crystal & space group & case & functional & result & observed \\
\hline
C15 LuFe2 & - & - & r²SCAN & density of states within about 0.4 eV of the Fermi level 0.790 states/eV per atom; spin polarisation near the Fermi level -53.15 %; largest spin moment on one atom 2.428 μB & ordered moment 1.67 μB (for Fe, polarized neutron scattering) \\
CaLi2 & I4/mmm & (100) surface, 17.1 Å film & PW91 & work function 2.82 eV & - \\